First-principles data

Compound  Symmetry  Case  Functional  Remark  Result  experiment
MoCrW₂O₁₂  Cm  freestanding sheet, 1-layer-thick film  r²SCAN+rVV10  doubtful  ionization potential 8.34 eV  -
orthorhombic Ni₃Ta  -  -  PBEsol  -  lattice constant a 4.193 Å; lattice constant b 5.046 Å; lattice constant c 4.493 Å; density 12.47 g/cm³; mean distance to the nearest neighbour 2.498 Å; shortest distance between two atoms 2.489 Å  a = 4.24, b = 5.1, c = 4.52 Å (diffraction, on the paper's own axes)
AlIn₂NP₂  P3m1  (112̄0) surface, 3.8 Å slab  RPBE  -  electron affinity 3.57 eV  -
SrGa2In2  Imm2  (010) surface, 9.8 Å film  PBE+D4  -  density of states within about 0.2 eV of the Fermi level 0.424 states/eV per atom  -